Within HSE06, Cd substituting for In in InAl3P4 (R3m) (1 in 4) is found to have a computed gap between the highest occupied and lowest unoccupied levels of 0.000 eV.
A hafnium substitutional on molybdenum (HfMo) in wolframite-type NiMoO4 (1 out of 4) was studied in HSE06 (remark: not the ground state; doubtful), where its computed maximum gap around the Fermi energy equals 0.898 eV. In experiments on undoped NiMoO4 (P2/c), the band gap is 1.7 eV (polycrystal, 295 K, optical reflectance edge).
Within PBEsol, hexagonal Cu2 La1 Ni1 (#194) is found to have a ΔHf of -0.1 eV/atom.
triclinic As4 S4 Si1 Sn3 (#1) was studied in vdW-DF2 (remark: doubtful: it relaxed to a cell whose proportions differ from the given one's by over 8%), where its volume equals 30 Å3/atom.
Within r2SCAN, orthorhombic O16 Pt4 S3 Se1 (#44) is found to have a volume of 12 Å3/atom.
a tetragonal S2 Sn1(110) slab (#122) (8.1 Å thick film) was studied in sX-LDA, where its E_vac − E_CBM equals 4.9 eV. As measured, S2 Sn1 (P-3m1) has an electron affinity of 4.16 eV (single crystal, 300 K, slight surface contamination, possible band bending, XPS and IPES).
trigonal Ni1 Se2 (#164) was studied in HSE06+D3(BJ), where its computed band gap Eg equals 0.0 eV.
an orthorhombic Bi2 Cs2 Pd1(010) slab (#63) (22.7 Å thick film) was studied in r2SCAN, where its ionization potential (IP) equals 2.4 eV.
Pb substituting for Nb in BaNb2O6 (Pbam) (25% Pb) was studied in r2SCAN+rVV10 (remark: doubtful), where its total spin magnetic moment of the cell equals 1 μB.
Within r2SCAN+SOC, a neutral missing palladium atom (VPd) (site 5 of 5) in tetragonal Ag1 Hf1 Pd14 (#123) (relative to the pure elements, supercell of 32 atoms) (remark: doubtful: it includes the strain energy of another functional's geometry) is found to have a defect formation enthalpy ΔHf of 1.4 eV.
Within r2SCAN, a (110) film of Pd3In2Sb (about 12 Å thick (on the ordered crystal's own axes), with Tl for the outermost In) is found to have a density of electronic states g(E) within roughly 0.2 eV on either side of the Fermi level of 0.411 states/eV per atom.
Within HSE12s+SOC, a monoclinic B1 Ba1 Cu1 Se3(100) slab (#12) (5.1 Å thick film) (remark: doubtful: it includes the strain energy of another functional's geometry) is found to have an E_surf of 0.3 J m⁻².
A mercury substitutional on indium (HgIn) (site 1 of 2) in tetragonal In2 N4 Sc1 Y1 (#99) (1 out of 8) was studied in r2SCAN, where its unit cell dimension a equals 3.343 Å, its lattice parameter c equals 9.289 Å, its average distance from the dopant site to its 6 nearest neighbors equals 2.457 Å and its atomic volume change ΔΩ/Ω0 equals 0.720 %.
triclinic Br1 Cl6 Co2 Cu2 I1 (#1) was studied in PBEsol (remark: doubtful), where its lattice parameter c equals 7.954 Å.
a rhombohedral Ag1 Al4 Co2(11-20) slab (#166) (4.2 Å thick film) was studied in PBEsol, where its E_surf equals 1.7 J m⁻².
Within PBEsol, monoclinic Bi1 In1 La1 Se4 Tl1 (#10) is found to have a volume of 30 Å3/atom.
Within r2SCAN, the (110) surface of NiCu4Al5 (P4/mmm) (8.3 Å film) is found to have an E_surf of 1.1 J m⁻².
a tetragonal Al1 Ca6 Zn1(100) slab (#139) (5.3 Å thick film) was studied in PBEsol, where its E_surf equals 0.6 J m⁻².
Ga substituting for Si in orthorhombic PtSi (Pnma) (12.5% Ga) was studied in r2SCAN, where its unit cell dimension a equals 5.611 Å, its lattice constant b equals 3.600 Å, its lattice parameter c equals 6.004 Å, its average distance from the dopant site to its 8 nearest neighbors equals 2.655 Å and its atomic volume change ΔΩ/Ω0 equals 0.427 %.
A substitutional silver impurity (AgSi) (site 2 of 3) in open-framework Si (Si24) (1 out of 36) was studied in r2SCAN (remark: doubtful), where its total spin magnetic moment of the cell equals 0.337 μB and its largest local magnetic moment (spin contribution) equals 0.038 μB.
BaAu2GaGe (P4/nmm) was studied in HSE12s+SOC, where its density of electronic states g(E) within roughly 0.2 eV on either side of the Fermi level equals 0.369 states/eV per atom.
Within PBEsol, tetragonal Au2 La1 Y3 (#123) is found to have an elastic tensor component C33 of 66.21 GPa, an elastic tensor component C44 of 34.47 GPa, a ν (Hill average) of 0.281, a longitudinal sound speed in the polycrystalline material of 3.277 km/s, a transverse acoustic velocity vT in polycrystalline form of 1.810 km/s and a Debye characteristic temperature from elastic data of 202.9 K.
Within HSE12+SOC, the (100) surface of BaCuSi (P4/nmm) (10.4 Å film) is found to have a work function φ of 2.7 eV.
Within r2SCAN+SOC, a tetragonal Hf1 Mg3 Sc4(110) slab (#123) (9.1 Å thick film) is found to have a density of electronic states g(E) within roughly 0.2 eV on either side of the Fermi level of 1.167 states/eV per atom.
Zn substituting for Si (site 1 of 2) in CaLaAgSi3 (Fmmm) (1 in 12) was studied in r2SCAN+SOC, where its density of electronic states g(E) within roughly 0.4 eV on either side of the Fermi level equals 0.336 states/eV per atom.
Within HSE06, a sodium substitutional on germanium (NaGe) (site 1 of 3) in triclinic CaGe2O5 (1 out of 8) is found to have a unit cell dimension a of 5.610 Å, a lattice constant b of 5.477 Å, a lattice parameter c of 7.285 Å, an average distance from the dopant site to its 6 nearest neighbors of 2.281 Å and an atomic volume change ΔΩ/Ω0 of 6.534 %.
Within PBEsol, neutral interstitial oxygen (O_i) in monoclinic Br2 H4 Mg1 O2 (#12) (27-atom host supercell) is found to have a largest displacement of a host atom of 1.113 Å.
Within GAM, Br substituting for Se in Sc5CSe4 (I4/m) (1 in 12) (remark: doubtful: it includes the strain energy of another functional's geometry) is found to have a substitution energy of 0.9 eV.
The (001) surface of Pd2Cu (I4/mmm) (11.0 Å film) was studied in PBEsol, where its E_surf equals 1.9 J m⁻².
tetragonal Al5 Cr4 (#139) was studied in PET-OMat-S (machine-learned potential), where its elastic tensor component C11 equals 155.0 GPa, its elastic tensor component C12 equals 9.99 GPa, its elastic tensor component C13 equals 52.69 GPa, its elastic tensor component C33 equals 154.7 GPa, its elastic tensor component C44 equals 50.12 GPa and its max. Γ phonon freq. (computed cell) equals 368.8 cm⁻¹.
a tetragonal Mg2 Sr1 Zn2(100) slab (#139) (8.8 Å thick film) was studied in r2SCAN, where its ⟨dNN⟩ equals 2.780 Å, its distance between the top and bottom atomic planes of the slab equals 6.449 Å and its minimum nearest-neighbour distance equals 2.508 Å.
A rhenium substitutional on zirconium (ReZr) in tetragonal ZrO2 (1 out of 16) was studied in LDA, where its total spin magnetic moment of the cell equals 1 μB and its largest local magnetic moment (spin contribution) equals 0.725 μB.